DFT results

Calculations on WMoS2Te2 (No. 156) with HSE06@PBE yield a calculated band gap of 0.79 eV.

With HSEsol, we obtain for MgHgSeTe (P3m1) (on the lattice of CdHgSeTe) a calculated band gap of 0.59 eV.

With B3LYP, we obtain for β-cristobalite SiO2 (I-42d) a calculated band gap of 7.84 eV. As measured, SiO2 (amorphous, fused silica) has a band gap of 9.0 eV (298 K).

With HSE06, we obtain for Sn11VO24 (No. 25) a calculated band gap of 0.00 eV.

With optB88-vdW, we obtain for Zr5Al2C3 (R-3m) (+3% uniaxial strain along [11-20]) a calculated band gap of 0.00 eV.

Calculations on cubic caesium silver bismuth chloride with HSE06 yield a calculated band gap of 2.92 eV. In experiments on it, the band gap is 2.77 eV (cubic double perovskite, powder, optical absorption).

With PBE, we obtain for BiSbAs2O10 (No. 2) ((100) biaxial strain, ε = -1%) a calculated band gap of 1.17 eV.

With vdW-DF-cx, we obtain for bismuth monotelluride (BiTe) (No. 166) ((0001) biaxial strain, ε = +0.5%) a calculated band gap of 0.00 eV.

Calculations on TlInS2-II (R-3m) (+2.25% shear strain between [0001] and [11-20]) with r2SCAN yield a calculated band gap of 0.75 eV. In experiments on unstrained TlInS2 (C2/c), the band gap is 2.2 eV (indirect).

Calculations on wurtzite AlN (P63mc) (+1.5% biaxial strain in the (0001) plane, other dimensions held) with HSE06@PBE yield a calculated band gap of 5.24 eV. Experiment gives unstrained AlN (wurtzite, P63mc) a band gap of 6.2 eV (300 K, direct).

Calculations on Cd2SeTe (No. 160) with optB88-vdW (remark: doubtful: the gap is so narrow that the bands may be crossed or inverted) yield a calculated band gap of 0.11 eV.

Calculations on Mg2SnO4 (P-3m1) with PBEsol yield a calculated band gap of 2.05 eV.

With HSE06@PBE, we obtain for M'-yttrium orthotantalate (No. 13) (relaxed from the Pc structure) a calculated band gap of 5.93 eV. As measured, it has a band gap of 5.1 eV (powder, absorption edge and luminescence excitation).

With HSE06@PBE, we obtain for Ge2As2STe4 (No. 8) (remark: doubtful: the step to a band edge, which was taken from another method's bands, may not hold here) a calculated band gap of 0.34 eV.

With PBEsol, we obtain for Cu3Au-type PdAu3 (ε_[001] = +1.5%, uniaxial) a calculated band gap of 0.00 eV.

With HSE06@PBE, we obtain for GaBNP (No. 187) ((0001) biaxial strain, ε = -1%) a calculated band gap of 1.29 eV.

Calculations on MgSnGe2O7 (No. 5) (constrained to the CdSnGe2O7 lattice) with HSE06@PBE yield a calculated band gap of 4.01 eV.

With PBE0@PBE, we obtain for Rb4PtPdF12 (R-3m) (on the lattice of Cs4PtPdF12) a calculated band gap of 4.55 eV.

Calculations on WMoO6 (No. 123) with vdW-DF-cx yield a calculated band gap of 0.00 eV.

With HSE06+D3(BJ), we obtain for Li2O (Fm-3m) (+1.2% biaxial strain in the (110) plane) a calculated band gap of 6.56 eV. In the lab, unstrained Li2O (Fm-3m) shows a band gap of 8.0 eV (single crystal).

With LDA, we obtain for PtSnNb2Se8 (No. 156) a calculated band gap of 0.00 eV.

With HSE06@PBE, we obtain for CaHfTa2O8 (P2) (-0.8% uniaxial strain along [001]) a calculated band gap of 5.98 eV.

With AM05, we obtain for Sn3Si (No. 115) (uniaxial strain ∥ [110]: +1.6%, transverse dimensions constant) a calculated band gap of 0.00 eV.

With LDA, we obtain for Mo2SSe2Te (P3m1) (-0.8% biaxial strain in the (0001) plane) a calculated band gap of 0.42 eV.